Task: estimate the DFT (LDA) result for Sc3La2P4As (Imm2).
Answer: computed band-gap energy 0.00 eV

Task: estimate the optB88-vdW result for AlGaBP3 (C2221).
Answer: computed band-gap energy 1.30 eV

Q: What does DFT-HSE06 give for Sc2PBi (P63/mmc) (under 2 GPa pressure)?
A: The computed band-gap energy is 0.00 eV.

Q: What does r2SCAN+D3(BJ) give for B1 cadmium selenide (-1% equibiaxial strain in (001))?
A: The computed band-gap energy is 0.00 eV.
As measured, unstrained CdSe (phase not stated) has a band gap of 1.74 eV (bulk material).

Task: estimate the DFT-PBEsol result for NbMn (Pm-3m).
Answer: computed band-gap energy 0.00 eV

Task: estimate the DFT-HSE06 result for the cadmium antimonide Cd3Sb2 (P-3m1).
Answer: computed band-gap energy 0.00 eV

Q: What does DFT-HSE06 give for niobium metal (Im-3m) (uniaxial strain ε = -0.75% along [001])?
A: The computed band-gap energy is 0.00 eV.
Experimentally, unstrained Nb (Im-3m) has a band gap of 0 eV (a metal, no gap).

Task: estimate the LDA+U result for Cu2AlGaO4 (P-6m2) (2 + 2 superlattice).
Answer: computed band-gap energy 1.59 eV
When CuAl0.5Ga0.5O2 (alloy, R-3m) is measured, the band gap is 2.84 eV (optical absorption).

Q: What does DFT-r2SCAN give for Ge2BiSbSe5 (Cm) (uniaxial strain ε = -1% along [100])?
A: The computed band-gap energy is 0.16 eV.

Task: estimate the DFT-HSE06 result for the barium yttrium silver sulfide Ba2YAg5S6 (C2/m) ((010)-plane biaxial strain: +1%, cell clamped out of plane).
Answer: computed band-gap energy 2.12 eV

Task: estimate the TASK result for zirconium(IV) nitride (R-3m).
Answer: computed band-gap energy 1.76 eV
In the lab, Zr3N4 (cubic Th3P4 type, I-43d) shows a band gap of 1.6 eV (direct; spectroscopy combined with theory, soft X-ray spectroscopy).

Task: estimate the DFT-PBEsol result for the strontium silver zinc silicide SrAgZn2Si2 (P-3m1).
Answer: computed band-gap energy 0.00 eV